Crystal & Space group & Case & Method & Remark & Result & measured \\
\hline
gas-phase insertion Si(CH3)3(N(CH3)2) + GeH2 → CH3GeH2Si(CH3)2N(CH3)CH3 & - & - & ωB97M-V//ωB97X-D3(BJ) & - & Eckart-barrier tunneling enhancement factor at the highest saddle point at 100 °C 1.1; Eckart-barrier tunneling enhancement factor at the highest saddle point at 200 °C 1; Eckart-barrier tunneling enhancement factor at the highest saddle point at 300 °C 1; Eckart-barrier tunneling enhancement factor at the highest saddle point at 400 °C 1 & - \\
HfO2 & Pca21 & Ti on Hf's site next to Zr on Hf's site, charge +1, spin 1/2, about C1 symmetry, nucleus: Ti with 7 O at 1.88 to 2.27 Å, part of the defect, 2.15 Å from the atom with the most spin & PBEsol on HSE06 geometries & transition-metal guests' couplings missed their lab check; a lower, rearranged state exists; the electron may be partly the host's own; the orbital term is left out, and may be large & dipolar hyperfine constant T for ⁴⁷Ti (A∥ = a$_{iso}$ + 2T) -0.10 MHz & - \\
amorphous 1:3:2 indium-gallium-zinc oxide & - & Zn atom (neighbours O at 1.87, 1.89 and 1.90 Å; nearest metal Zn at 2.78 Å; 2.33 Å from the defect) at an O vacancy (charge +2; the missing O was bonded to 1 In, 1 Ga and 2 Zn; nearest metals Ga at 1.9 Å, Zn at 2.3 Å, Zn at 2.3 Å, In at 2.8 Å and Zn at 3.4 Å) & DFT-r2SCAN & such values missed their lab check; a learned potential made the glass & ⁶⁷Zn C_Q 53.0 MHz; asymmetry parameter of the nuclear quadrupole interaction 0.28 & - \\
amorphous GaZnO_x (Ga/Zn = 2/1) & - & Ga atom (bonded to 4 O at 1.82 to 1.89 Å), defect-free quenched configuration #8 & HSE06 on r2SCAN geometries & such values missed their lab check; a learned potential made the glass & NQCC C_Q for Ga-71 18.4 MHz & - \\
Mo3Si & Pm-3n & Cr3Si-type structure & DFT-r2SCAN & - & cell parameter a 4.885 Å & a = 4.89 Å \\
α-alumina & R$\bar{3}$c & Hf at the Al position neighboring N at the O position, charge +1, spin 1/2, about C1 symmetry, nucleus: N with 3 Al at 1.91 to 2.06 Å and 1 Hf at 2.16 Å, part of the defect and with the most spin & r2SCAN on HSE06 geometries & - & ¹⁴N nuclear quadrupole coupling constant 5.82 MHz; ∫(ρ↑ − ρ↓) dV over the atom's Voronoi cell 0.794 electrons & - \\
amorphous In-Ga-Zn oxide (In:Ga:Zn = 1:4:1) & - & O atom (bonded to 1 In and 3 Ga; 3.50 Å from the defect) at an O vacancy holding two H (charge +2; as one H on metal and a hydroxyl; the missing O was bonded to 2 Ga and 1 Zn; nearest metals Ga at 1.8 Å, Ga at 1.9 Å, Zn at 2.6 Å, Ga at 2.9 Å and Ga at 3.7 Å) & DFT-r2SCAN & not checked against measurements; a learned potential made the glass; without the cell's charged background, about 0.2 eV higher per unit of positive charge; with the core hole its sign may differ & initial-state O 1s core-level binding energy shift relative to the O average in the defect-free film 0.15 eV; change in the atom's initial-state O 1s binding energy on introducing the defect 0.01 eV & - \\
amorphous SiOCN with 11% H (modelled as Si40O40N18C10H14) & - & reaction Si-C + HCl → Si-Cl + H-C of one molecule with one Si-C bond, at one 1.88 Å bond picked as typical, with the attacked Si bonded to 2 O, 1 N and 1 C, and the leaving C to 4 Si at angles of 105°, 111° and 122° to the bond & r2SCAN+rVV10 & this method missed its lab check on reaction energies; the glass is a bond-switching model & ΔG$_{rxn}$ (25 °C, each gas at 1 bar) 1.13 eV; ΔG$_{rxn}$ (400 °C, each gas at 1 bar) 1.75 eV; ΔG$_{rxn}$ (900 °C, each gas at 1 bar) 2.56 eV & - \\
α-cristobalite SiO$_{2}$(101) surface with 4.9 single silanol groups per nm² & - & band of the Zn-O stretch of O bonded to Hf and Zn (mixed with the bend of OH bonded to Hf and Si; the lower in wavenumber of 2 such; one mode per cell) at the reacting site after the step Hf-O-H* + ZnEt2 → Hf-O-ZnEt* + C2H6 (earlier: HfCl4 binds at O-H and loses Cl as HCl, then H2O replaces the grafted group's Cl with OH, releasing HCl (three times)), 1.6 nm² supercell & r2SCAN+rVV10 & the product may have lower forms; less sure, as it couples to atoms that were held & contribution of the assigned motion to the band 19 % & - \\
HCOOH* → CHOH* + O* on Ru(0001) with 3.1 nm⁻² of preadsorbed N,N'-dimethylacetamidinate & - & 1.59 nm² cell, Me-amd: N,N'-dimethylacetamidinate & rev-vdW-DF2 & - & transition-state O–C bond length for the bond being broken 1.95 Å; absolute value of the transition-state imaginary frequency, frozen slab 434 cm^-1; Bader charge on the adsorbate in the transition state (net) -0.90 e; ΔZPE‡ (forward) -0.05 eV & - \\
silyl-transfer reaction ReCl$_{5}$ + SiH$_{2}$Cl$_{2}$ → Re(SiHCl$_{2}$)Cl$_{4}$ + HCl in the gas phase & - & - & PW6B95-D3(BJ) on a saddle from the learned potential OrbMol-v2 & not checked against measurements; DFT didn't confirm this saddle; strong spin-orbit coupling is left out & transition-state electronic energy relative to the separated reactants, triplet path 102.8 kJ mol⁻¹ & - \\
(111)-oriented germanium in which every top surface atom carries one H atom & - & etch step (*Ge)SiF3 + HF(g) → *GeH + SiF4(g) (HF breaking the last Si-Ge back bond), 1.25 nm² supercell & transition-state theory on rev-vdW-DF2//r2SCAN+rVV10 & r2SCAN+rVV10 missed its lab check on barriers & log₁₀[r(1 Torr, 25 °C)/s⁻¹] for reaction from the gas phase (r per free site) -16.2; log₁₀[r(1 Torr, 250 °C)/s⁻¹] for reaction from the gas phase (r per free site) -8.2; log₁₀[r(1 Torr, 600 °C)/s⁻¹] for reaction from the gas phase (r per free site) -3.8; log10 of the forward rate constant (s⁻¹) at 25 °C, starting from the adsorbed reactant -9.7; log10 of the forward rate constant (s⁻¹) at 250 °C, starting from the adsorbed reactant -0.7 & - \\
amorphous InZnO_x (In/Zn = 1/5) & - & O atom (bonded to 4 Zn; 2.64 Å from the defect) at interstitial H (charge -1; as H on metal; nearest metals Zn at 1.7 Å, Zn at 1.7 Å, Zn at 2.1 Å, Zn at 2.6 Å and In at 3.1 Å) & DFT-r2SCAN & such values missed their lab check; a learned potential made the glass; usually not the lowest form at this charge & C_Q(¹⁷O) -1.32 MHz; asymmetry parameter of the nuclear quadrupole interaction 0.70 & - \\
hydroxylated h-La$_{2}$O$_{3}$(0001) slab carrying 10.0 OH groups per nm² & - & band of the bend of OH bonded to Hf and two La (the 3rd highest in wavenumber of 4 such; one mode per cell) at the reacting site before the step O-HfCl3* + H2O → O-HfCl2(OH)* + HCl (earlier: HfCl4 binds at O-H and loses Cl as HCl), 1.2 nm² supercell & DFT-PBEsol & not checked against measurements; one of several forms of this termination; less sure, as it couples to atoms that were held & out-of-plane IR intensity per cell 2.9 km/mol & - \\
vitreous La$_{2}$Si$_{2}$O$_{7}$ & - & one H2 molecule, lowest-energy site in one cell, centered 2.55 Å from the nearest atom of the pristine glass, shortest contact H–O 2.25 Å & rev-vdW-DF2 on r2SCAN+rVV10 geometries & not checked against measurements; a learned potential made the glass & solution energy (relative to the free gas, negative if bound) 0.02 eV & - \\
bilayer of ZrSSe (S-Zr-Se from the bottom) in AbC AbC stacking & - & sites labeled bottom to top, uppercase for anions and lowercase for cations & DFT (LDA) & not checked against measurements & spacing of the atomic planes bounding the van der Waals gap 2.792 Å; change in electrostatic potential from the bottom vacuum to the top vacuum -95.4 mV; ω$_{shear}$ (rigid layers) 20.9 cm^-1; interlayer breathing mode of rigid layers 41.2 cm^-1 & - \\
amorphous In-Ga-Zn oxide (In:Ga:Zn = 1:3:6) & - & Ga atom (with a share of the trapped electrons; neighbours O at 1.88, 1.92 and 1.93 Å; nearest metal Zn at 2.51 Å; 1.66 Å from the defect) at an O vacancy holding one H (charge -1; as H on metal; the missing O was bonded to 1 In, 1 Ga and 2 Zn; nearest metals Zn at 1.5 Å, Ga at 1.7 Å, Zn at 2.0 Å, In at 2.6 Å and Ga at 3.5 Å) & LAK on r2SCAN geometries & such values missed their lab check; a learned potential made the glass; metals trap two of the electrons, and in HSE06 such forms are almost never as stable as charge +1 & NQCC C_Q for Ga-71 -22.1 MHz; asymmetry parameter of the nuclear quadrupole interaction 0.78 & - \\
VN (vanadium nitride) & P$\bar{6}$m2 & interstitial Ag (Ag$_{\mathrm{i}}$) diffusion & DFT-r2SCAN & - & q$_{Bader}$(Ag) at the transition state 0.31 e; transition-state silver magnetic moment 0 Bohr magnetons; defect relaxation volume in the saddle-point configuration 25.6 Å³; nearest silver-nitrogen distance at the transition state 1.90 Å; nearest silver-vanadium distance at the transition state 2.13 Å & - \\
GaN(10$\bar{1}$0) from a bare start, with 4.1 N per nm² substituted, each by 3 F & - & reaction N(surface) + 3/2 F2(g) → 3 F(surface) + 1/2 N2(g), surface unit cell of 0.99 nm² & r2SCAN+rVV10 & not checked against measurements & cumulative average reaction energy up to this coverage, starting from zero -11.11 eV & - \\
monoclinic ZrO2 & P21/c & Au on Zr's site, charge -2, spin 1/2, about C1 symmetry, nucleus: Zr with 7 O at 2.00 to 2.28 Å, 3.67 Å from the atom with the most spin & DFT-HSE06 & hardly checked against measurements for such a metal; the isotropic part is numerically unsure by about 3 MHz; the isotropic part lacks core polarization & A(⁹¹Zr) principal value (smallest in magnitude) -5.08 MHz; ⁹¹Zr hyperfine interaction tensor eigenvalue of second-largest magnitude -6.05 MHz; largest-magnitude principal value of the ⁹¹Zr hyperfine tensor -8.24 MHz & - \\
diffusion of the N vacancy along the Σ5 (210)[001] symmetric tilt grain boundary in rock-salt ZrN & - & - & RPBE & not checked against measurements & migration barrier along [001] 1.88 eV; migration barrier along [1$\bar{2}$0] 2.10 eV; excess migration barrier over bulk for the easiest direction -1.34 eV; migration barrier in the easiest direction minus the bulk's, plus the segregation energy -1.09 eV & - \\
LiAl (lithium aluminide) & Fd$\bar{3}$m & rearranged defect that replaces one Al with C & PBEsol + defect scattering theory & not checked against measurements; may depend on the cell's size & residual resistivity increase per at.% of defects, dilute limit 172 μΩ cm per at.% & - \\
an SnS-type monolayer of PbGeS2 (Ge and S above, Pb and S below) & - & relaxed from a polar start & DFT (LDA) & not checked against measurements & VBM energy with the top-side vacuum level set to zero -5.244 eV; CBM energy referenced to the top-surface vacuum level -4.029 eV & - \\
product complex of the gas-phase protolysis Ru(MeCp)2 + N2H4 → Ru(NH2NH)(MeCp) + MeCpH & - & singlet; MeCpH: 1-methylcyclopentadiene & PBE0-D3(BJ)//ωB97X-D3(BJ) & not checked against measurements & enthalpy at 298 K with respect to the infinitely separated reactants 112.0 kJ mol⁻¹ & - \\